First-principles data

Crystal & Space group & System & Functional & Remark & Result & measured \\
\hline
CrAu5 intermetallic & Cmmm & ε_biax = -1.5% in the (001) plane & r2SCAN+rVV10 & - & average DOS within approximately ±0.4 eV of the Fermi level 0.317 states/eV per atom; largest on-site spin moment 3.938 μ_B & - \\
Co4Ni2AlIn5 intermetallic & I4/mmm & - & AM05 & - & average DOS within approximately ±0.4 eV of the Fermi level 0.687 states/eV per atom & - \\
CoPt2Cu3 & Cmcm & - & DFT-LDA & - & average DOS within approximately ±0.4 eV of the Fermi level 0.921 states/eV per atom; spin polarization near the Fermi level -40.01 %; largest on-site spin moment 1.157 μ_B & - \\
Cr4Te3Se5 & R3 & - & r²SCAN & - & average DOS within approximately ±0.4 eV of the Fermi level 0.557 states/eV per atom; spin polarization near the Fermi level 10.65 %; highest Γ-point phonon frequency of the simulation cell 247.3 cm-1; largest on-site spin moment 3.139 μ_B; alloy formation enthalpy from the Pa-3 parent compounds CrSe2 and CrTe2 21.50 meV/atom & - \\
Zr3Si (zirconium silicide) & Pm-3n & - & MS-B86bl & - & average DOS within approximately ±0.4 eV of the Fermi level 1.180 states/eV per atom & - \\
Y2Ir3Ga intermetallic & R-3m & - & GGA-PBEsol & - & average DOS within approximately ±0.4 eV of the Fermi level 0.641 states/eV per atom & - \\
A15 Zr3Sn & Pm-3n & - & r²SCAN & - & average DOS within approximately ±0.4 eV of the Fermi level 1.213 states/eV per atom; highest Γ-point phonon frequency of the simulation cell 238.9 cm-1 & - \\
Sc2SnO2 (scandium tin oxide) & I4/mmm & - & r²SCAN & - & average DOS within approximately ±0.4 eV of the Fermi level 0.138 states/eV per atom & - \\
TaSi5Mo2Ru4 & I4/mmm & - & r²SCAN & - & average DOS within approximately ±0.4 eV of the Fermi level 0.451 states/eV per atom & - \\
ZrTiF6 & Fm-3m & - & GGA-PBEsol & not the ground state & average DOS within approximately ±0.4 eV of the Fermi level 0.441 states/eV per atom; spin polarization near the Fermi level 87.88 %; largest on-site spin moment 1.186 μ_B & - \\
TiTa2W3N6 (titanium tantalum tungsten nitride) & P3m1 & - & WC & - & average DOS within approximately ±0.4 eV of the Fermi level 0.373 states/eV per atom & - \\
Hf4S5Te3 & P3m1 & - & r2SCAN+rVV10 & - & average DOS within approximately ±0.4 eV of the Fermi level 0.235 states/eV per atom & - \\
Rh3AgGa2 intermetallic & P4/mmm & - & r2SCAN+SOC & - & average DOS within approximately ±0.4 eV of the Fermi level 0.450 states/eV per atom & - \\
BaSrIn2Al2 intermetallic & P4mm & - & r2SCAN+D3(BJ)+SOC & - & average DOS within approximately ±0.4 eV of the Fermi level 0.275 states/eV per atom & - \\
Sn4As7N & R3 & - & vdW-DF-cx & - & average DOS within approximately ±0.4 eV of the Fermi level 0.371 states/eV per atom & - \\
Pt3Pd3Ag3In2Ga & Cmm2 & - & HSEsol & - & average DOS within approximately ±0.4 eV of the Fermi level 0.234 states/eV per atom & - \\
Ta3C2Si & P63/mmc & - & r²SCAN & - & average DOS within approximately ±0.4 eV of the Fermi level 0.436 states/eV per atom & - \\
Sc2Nb2SnGe & Imma & - & DFT-LDA & - & average DOS within approximately ±0.4 eV of the Fermi level 0.801 states/eV per atom & - \\
Sc6BiSb2S3 & C2/m & - & LDA (VWN) & - & average DOS within approximately ±0.4 eV of the Fermi level 0.500 states/eV per atom & - \\
Sc6CoNi3Zn2 intermetallic & I4mm & ε_biax = +1.6% in the (001) plane & r²SCAN & - & average DOS within approximately ±0.4 eV of the Fermi level 0.645 states/eV per atom; E_strain 4.950 meV/atom; average in-plane stress (σxx + σyy)/2 (tensile > 0) 2.970 GPa & - \\
SnGe2Sb2Te6 & R3m & under 6 GPa pressure & DFT-LDA & - & average DOS within approximately ±0.4 eV of the Fermi level 0.294 states/eV per atom & - \\
W2Al2S3O5 & P1 & - & GGA-PBEsol & - & average DOS within approximately ±0.4 eV of the Fermi level 0.337 states/eV per atom; isotropic shear modulus μ (Hill approximation) 62.81 GPa; Young's modulus E in the Hill approximation 163.2 GPa; highest Γ-point phonon frequency of the simulation cell 837.4 cm-1; alloy formation enthalpy from the P21/c parent compounds WAlO4 and WAlS4 172.2 meV/atom; VRH Poisson's ratio 0.299 & - \\
Sr2TiRuO6 (strontium titanium ruthenium oxide) & Fm-3m & - & GGA-PBEsol & - & average DOS within approximately ±0.4 eV of the Fermi level 0.306 states/eV per atom; spin polarization near the Fermi level -31.04 %; isotropic shear modulus μ (Hill approximation) 101.1 GPa; Young's modulus E in the Hill approximation 257.6 GPa; highest Γ-point phonon frequency of the simulation cell 812.6 cm-1; largest on-site spin moment 1.116 μ_B & - \\
V9Ti2Re intermetallic & Cmmm & - & OFR2 & - & average DOS within approximately ±0.4 eV of the Fermi level 1.452 states/eV per atom & - \\
Zr3Ta6BC2 & C2/m & - & HSE & - & average DOS within approximately ±0.4 eV of the Fermi level 0.404 states/eV per atom; highest Γ-point phonon frequency of the simulation cell 756.8 cm-1 & - \\
Sc3HfZr2Ni6 intermetallic & C2/m & under biaxial strain of +2% in the (001) plane, other dimensions fixed & vdW-DF3-opt1 & - & average DOS within approximately ±0.4 eV of the Fermi level 0.903 states/eV per atom & - \\
VCo intermetallic & Cmmm & - & r²SCAN & - & average DOS within approximately ±0.4 eV of the Fermi level 1.123 states/eV per atom; highest Γ-point phonon frequency of the simulation cell 299.9 cm-1 & - \\
cubic MnV2O4 & - & - & TASK & not the ground state & average DOS within approximately ±0.4 eV of the Fermi level 0.649 states/eV per atom; spin polarization near the Fermi level 100 %; largest on-site spin moment 4.531 μ_B & ordered moment = 4.2 μB (for Mn, roughly, at 5 K, by neutron diffraction, on a powder) \\
Ti3Sn intermetallic & Pm-3m & - & HISS & - & average DOS within approximately ±0.4 eV of the Fermi level 0.780 states/eV per atom & - \\
Co5Ge (cobalt germanide) & P2/m & - & v2-sregTM & - & average DOS within approximately ±0.4 eV of the Fermi level 1.022 states/eV per atom; spin polarization near the Fermi level -62.39 %; largest on-site spin moment 1.620 μ_B & - \\
Pt4S2Se5Te & P3m1 & +1% biaxial strain in the (0001) plane & r2SCAN+rVV10 & - & average DOS within approximately ±0.4 eV of the Fermi level 0.260 states/eV per atom & - \\
InSnSb & P3m1 & - & revTPSS & - & average DOS within approximately ±0.4 eV of the Fermi level 0.381 states/eV per atom & - \\